Computed values

Formula & Symmetry & experiment & Functional & Volume per atom [Å³ per atom] \\
\hline
BaNb2O5 & I-4m2, tetragonal & - & DFT-r2SCAN & 12.9 \\
Cs2Mo2O7 & C2/c, monoclinic & Cs2Mo2O7 (P21/c): volume 19.39 Å³/atom (293 K, diffraction) & DFT-r2SCAN & 22.0 \\